Simulation summary

| formula | space group | system | theory | remark | result | observed |
|---|---|---|---|---|---|---|
| KTlCdSnTe4 | I222 | - | HISS | - | effective mass of electrons 0.32 m_e | - |
| Ca6Sn2O | P-3m1 | neutral He_i, 27-atom cell, μi = μi(pure element) | PET-OMAD-S (machine-learned potential) | - | formation energy 1.70 eV | - |
| In6GaN7 | Imm2 | neutral Ga_i, 28-atom cell, μi = μi(pure element) | SCAN+rVV10 | doubtful: it includes the strain energy of another functional's geometry | formation energy 4.28 eV | - |
| wurtzite ZnO | P63mc | - | WC | - | C11 222.0 GPa; C33 214.8 GPa | C11 = 209.7 GPa (single crystal, 300 K), C33 = 211 GPa |
| SrMg2In6 | Immm | - | r2SCAN+SOC | doubtful: it includes the strain energy of another functional's geometry | ΔHf -0.25 eV atom⁻¹ | - |
| RbNaO | P4/nmm | (100) surface, 8.1 Å film | r2SCAN | - | surface energy σ 0.44 J/m² | - |
| YWN3(010) surface | C2/m | 5.3 Å thick film | PBEsol | - | calculated energy band gap 0.26 eV | - |
| Y6AlTe2 | P-62m | - | PBEsol | - | calculated energy band gap 0.00 eV | - |